DFT results

Li2O2 (P-6m2) / DFT-r2SCAN (remark: without LO-TO splitting) / maximum zone-center phonon frequency (no LO-TO splitting) 828 cm^-1 [measured: Li2O2 (P63/mmc): highest zone-centre phonon 790 cm⁻¹ (powder, Raman)]
CdTiO3 (Pmc21) / r2SCANh (remark: without LO-TO splitting) / maximum zone-center phonon frequency (no LO-TO splitting) 802 cm^-1 [measured: CdTiO3 (R-3): highest zone-centre phonon 694 cm⁻¹ (powder, Raman spectroscopy)]
O7Ti2Y2 (No. 4) / DFT-r2SCAN (remark: without LO-TO splitting) / maximum zone-center phonon frequency (no LO-TO splitting) 817 cm^-1
Al2O13Si2Ti3 (No. 149) / DFT-r2SCAN (remark: without LO-TO splitting) / maximum zone-center phonon frequency (no LO-TO splitting) 1223 cm^-1
NiO5Ti2 (No. 63) / r2SCAN+U (remark: without LO-TO splitting) / maximum zone-center phonon frequency (no LO-TO splitting) 789 cm^-1
β-CrO4P / PBEsol+U (remark: without LO-TO splitting) / maximum zone-center phonon frequency (no LO-TO splitting) 1176 cm^-1
Cu2Nb2O12Ti3 (No. 5) / DFT-HSE06 (remark: without LO-TO splitting) / maximum zone-center phonon frequency (no LO-TO splitting) 970 cm^-1
Na4LiAgAl2F12 (R3) / DFT-r2SCAN (remark: without LO-TO splitting) / maximum zone-center phonon frequency (no LO-TO splitting) 669 cm^-1
AlN2Y (No. 152) / DFT-HSE06 (remark: without LO-TO splitting) / maximum zone-center phonon frequency (no LO-TO splitting) 864 cm^-1
rock salt SrTe / r2SCANh (remark: without LO-TO splitting) / maximum zone-center phonon frequency (no LO-TO splitting) 117 cm^-1
ClInS2Sb2Se2 (No. 12) / r2SCAN+rVV10 (remark: without LO-TO splitting) / maximum zone-center phonon frequency (no LO-TO splitting) 278 cm^-1
Cu3Li2Na3O12Ti4 (No. 63) / r2SCAN+U (remark: without LO-TO splitting) / maximum zone-center phonon frequency (no LO-TO splitting) 772 cm^-1
AgN2P (No. 122) / DFT-HSE06 (remark: without LO-TO splitting) / maximum zone-center phonon frequency (no LO-TO splitting) 1122 cm^-1
Hg3MoO4 (No. 13) / r2SCAN+rVV10 (remark: without LO-TO splitting) / maximum zone-center phonon frequency (no LO-TO splitting) 894 cm^-1
BaLaN3Nb2O3 (No. 1) / DFT-HSE06 (remark: without LO-TO splitting) / maximum zone-center phonon frequency (no LO-TO splitting) 955 cm^-1
Cu2Gd2La2O10Ti (No. 14) / r2SCAN+U (remark: without LO-TO splitting) / maximum zone-center phonon frequency (no LO-TO splitting) 756 cm^-1
O5ThW (No. 2) / r2SCANh (remark: without LO-TO splitting) / maximum zone-center phonon frequency (no LO-TO splitting) 917 cm^-1
F2O3WZn (No. 12) / r2SCANh (remark: without LO-TO splitting) / maximum zone-center phonon frequency (no LO-TO splitting) 1043 cm^-1
LuO3Sc (No. 185) / PBE0 (remark: without LO-TO splitting) / maximum zone-center phonon frequency (no LO-TO splitting) 718 cm^-1
MoO3 (No. 19) / DFT-HSE06 (remark: without LO-TO splitting) / maximum zone-center phonon frequency (no LO-TO splitting) 1025 cm^-1 [measured: MoO3 (Pnma): highest zone-centre phonon 996 cm⁻¹ (298 K, b_u Mo-O stretch, infrared)]
AgAlIn2O5 (No. 187) / DFT-r2SCAN (remark: without LO-TO splitting) / maximum zone-center phonon frequency (no LO-TO splitting) 717 cm^-1
AlCaLiMgS4 (No. 7) / DFT-r2SCAN (remark: without LO-TO splitting) / maximum zone-center phonon frequency (no LO-TO splitting) 461 cm^-1
AlAuTe2 (No. 122) / HSE06+D3 (remark: without LO-TO splitting) / maximum zone-center phonon frequency (no LO-TO splitting) 338 cm^-1
NaSbS2 (R-3m) / DFT-r2SCAN (remark: without LO-TO splitting) / maximum zone-center phonon frequency (no LO-TO splitting) 258 cm^-1